Computed values

compound & symmetry & case & observed & method & result \\
\hline
Ca$_2$Ti$_2$SO$_5$ & Fmm2 & - & - & BEEF-vdW & theoretical band gap 2.3 eV \\
Sr2ScO3F & P4/nmm & - & Sr2ScO3F (K2MgF4-type layered perovskite, I4/mmm): band gap 5.38 eV (powder, diffuse reflectance spectroscopy) & DFT (PBEsol) & theoretical max. energy gap near E$_F$ 3.735 eV; theoretical HOMO-LUMO gap 3.735 eV \\
La3Pd3PtGa4 & Imm2 & - & - & DFT (PBEsol) & mean separation ⟨d⟩ between platinum and its 3 closest neighbors 2.520 angstrom \\
Cd$_2$Hg$_2$ZnS$_5$ (cadmium mercury zinc sulfide) & I$\bar{4}$m2 & (1 0 0) surface plane, 6.1 Å slab & - & hybrid DFT (HSE06) & valence band maximum below the vacuum level 6.2 eV \\
Ga3Al3PSb5 & Pmm2 & As substituting for Sb (site 4 of 5), 1 in 10 & - & DFT (LDA) & theoretical max. energy gap near E$_F$ 0.319 eV; theoretical HOMO-LUMO gap 0.319 eV \\
intermetallic Pd$_3$Ag$_2$Sn & P2/m & - & - & hybrid DFT (HSE06) & theoretical band gap 0.0 eV \\
Ba$_2$P$_7$I & P2$_1$/m & - & - & TASK & theoretical max. energy gap near E$_F$ 2.535 eV; theoretical HOMO-LUMO gap 2.535 eV \\
Mn2CoAl & P4mm & Ni substituting for Co, 1 in 8 & - & DFT (r2SCAN) & substitutional energy -0.3 eV \\